* BFe2Ni (Pnma, No. 62), (100) facet, d_slab = 7.9 Å: PBEsol avg. NN distance rNN 2.031 angstrom, separation of the film's two opposite outermost atomic planes 7.124 angstrom, minimum interatomic distance 1.997 angstrom
* AuIr2La3Mg3 (P-62m, No. 189), (10-10) facet, d_slab = 6.5 Å: r2SCAN work function Φ 2.64 eV
* Au4Zn (R-3m), (10-11) surface, 5.0 Å film: HISS calculated band gap 0.00 eV
* BeSe2Zn (P-4m2, No. 115), substitutional chlorine on the selenium site (ClSe), 1/16 substitution: BLYP (remark: doubtful: it includes the strain energy of another functional's geometry) substitution energy E_sub 1.88 eV
* AlPdZr2, (110) surface slab, ~11 Å thick, outermost Al replaced by Ga: HISS calculated band gap 0.00 eV
* BaNb2O6 (Pbam, No. 55), substitutional lead on the niobium site (PbNb), 1/8 substitution: HSE06 calculated maximum bandgap in the neighbourhood of the Fermi energy 3.958 eV; vs experimental value: undoped BaNb2O6 (C2221): band gap 3.84 eV (powder, diffuse reflectance)
* η-Mn3N2 (I4/mmm), (101) surface, 10.9 Å film: HSE06 (remark: not the ground state; doubtful: it includes the strain energy of another functional's geometry) γ_surf 1.37 J m-2
* Ga4SSe3 (C2/m, No. 12), neutral selenium vacancy (VSe) (site 2 of 3), periodic cell with 32 atoms: LDA calculated maximum bandgap in the neighbourhood of the Fermi energy 0.356 eV, calculated HOMO-LUMO gap 0.356 eV
* IrO6Sc2 (P42/mnm, No. 136), (001) facet, d_slab = 14.0 Å: HSE06 (remark: doubtful: it includes the strain energy of another functional's geometry) γ_surf 1.67 J m-2
* Al19As4GeIn4Sb20 (P3m1, No. 156): sX-LDA calculated HOMO-LUMO gap 0.000 eV
* Zn4TeS3 (P-43m): HSE06 calculated band gap 2.32 eV
* Li7NbO6 (R3), neutral Li vacancy (site 2 of 3), 28-atom cell: r2SCAN calculated maximum bandgap in the neighbourhood of the Fermi energy 3.695 eV, calculated HOMO-LUMO gap 0.338 eV